Q: What does derived from a Pourbaix diagram (r²SCAN+U, with tabulated energies of ions and oxides) give for rhombohedral TaFeNi2O6 (R3)?
A: The largest driving force per Ni atom to decompose in water at pH 14 from 0.6 to 1.5 V is 0.47 eV.